DFT results

With r2SCAN+rVV10, we obtain for substitutional selenium on the iodine site (SeI) in orthorhombic SbSI (Pnma) (1 in 8) a net spin moment of the cell of 1 μB and a largest spin moment on one atom of 0.366 μB.
With DFT (LDA), we obtain for monoclinic Mo2MgCdO8 (P2) a mean electron effective mass of 1.80 m_e.
Calculations on the (110) surface of GaTaO4 (I41/amd) (9.1 Å film) with PW91 yield an ionization energy of 7.65 eV.
In the lab, bulk KSbS2 (C2/c) shows a band gap of 1.67 eV (polycrystal, 300 K, database entry flagged as not calculated). Calculations on the monoclinic KSbS2(001) surface (C2/c) (8.9 Å film) with PBE+D3(BJ) yield a calculated band gap of 1.45 eV.
With DFT-PBEsol, we obtain for monoclinic Bi3Cs4Cl3 (Cm) a formation energy of -1.04 eV/atom.
With DFT-PBEsol, we obtain for a (010)-cut slab of PtGe2 (about 12 Å thick, with Ti for the outermost Ge) a density of states within about 0.2 eV of the Fermi level of 0.697 states/eV per atom.
With DFT-PBE, we obtain for the hexagonal ZrN(10-10) surface (P63/mmc) (10.9 Å film) a density of states within about 0.2 eV of the Fermi level of 0.400 states/eV per atom.
Calculations on a neutral vacancy on the fluorine sublattice (VF) in matlockite-type BaFCl (P4/nmm) (24-atom cell) with DFT-PBE yield a net spin moment of the cell of 1 μB and a largest spin moment on one atom of 0.027 μB.
With DFT-r2SCAN, we obtain for a nanosheet of VZrS4 a calculated band gap of 0.00 eV.
With DFT-r2SCAN, we obtain for substitutional iodine on the sulfur site (IS) (next to 3 Mo) in trigonal MoW3S2Se6 (P3m1) (1 in 6) (remark: doubtful: the moment doesn't fit the electron count, so bands are partly filled on this k-mesh) a net spin moment of the cell of 0.577 μB and a largest spin moment on one atom of 0.136 μB.
Calculations on the rhombohedral HfSiC2(11-20) surface (R3m) (8.3 Å film) with DFT-r2SCAN yield a mean distance to the nearest neighbour of 1.927 Å, a distance between the film's outermost nuclei of 6.918 Å and a shortest distance between two atoms of 1.805 Å.
Calculations on a sheet of HfSnSe4 (C2/m) (1 layer) with PET-MAD-S 1.6+D3(BJ) (machine-learned potential) yield a cleavage energy of 0.31 J/m2.
With DFT-PBE, we obtain for substitutional gallium on the tin site (GaSn) in Ti2CSn MAX phase (1 in 8) a lattice constant a of 3.161 Å, a lattice constant c of 13.77 Å, a mean distance from the doped site to its 12 nearest neighbours of 3.046 Å and a change in volume per atom of -1.075 %.
Calculations on the D019 SnMg3(0001) surface (12.8 Å film) with DFT (LDA) yield a density of states within about 0.2 eV of the Fermi level of 0.405 states/eV per atom.
With PBE+D3(BJ), we obtain for the (110) surface of LiZn (Pm-3m) (10.7 Å film) (remark: doubtful: it includes the strain energy of another functional's geometry) a surface energy of 1.11 J/m2.
Calculations on a sheet of Mo2S3Se (P21/m) (1 layer) with rev-vdW-DF2 yield a mean distance to the nearest neighbour of 2.427 Å, a height between the outermost atoms of 3.295 Å, a lattice constant a of 3.198 Å and a lattice constant b of 5.533 Å.
With DFT-PBE, we obtain for tetragonal InAlCdTe4 (I-4) (remark: doubtful) a static dielectric constant of 12.1.
Calculations on In substituting for Si (site 9 of 9) in CSi3 (Pm) (1 in 18) with DFT-PBEsol yield a lattice constant a of 6.210 Å, a lattice constant b of 3.369 Å, a lattice constant c of 8.724 Å, a mean distance from the doped site to its 3 nearest neighbours of 2.258 Å and a change in volume per atom of 3.679 %.
Calculations on substitutional silicon on the nitrogen site (SiN) (site 6 of 6) in trigonal AlGaN2 (P3m1) (1 in 24) with DFT-r2SCAN yield a lattice constant a of 3.160 Å, a lattice constant c of 15.64 Å, a mean distance from the doped site to its 4 nearest neighbours of 2.206 Å and a change in volume per atom of 3.372 %.
With HSE06@PBE, we obtain for the (100) surface of GaAl4P5 (Imm2) (5.8 Å film) an electron affinity of 4.87 eV.
Calculations on substitutional nitrogen on the carbon site (NC) in trigonal Si2CGe (P3m1) (1 in 9) with vdW-DF-cx (remark: doubtful: it includes the strain energy of another functional's geometry) yield a substitution energy of -0.55 eV.
With DFT-PBEsol, we obtain for the (010) surface of Ag3SnP7 (P21/m) (5.5 Å film) a surface energy of 0.79 J/m2.
Calculations on a nanosheet of monoclinic Bi2Br3I3 (Cm) (2 layers) with PBE0@PBE yield a calculated band gap of 3.89 eV.
Experiment gives ZnS (zincblende, F-43m) an electron affinity of 3.9 eV. With PBE+D3(BJ), we obtain for the wurtzite ZnS(11-20) surface (5.7 Å film) an electron affinity of 3.37 eV.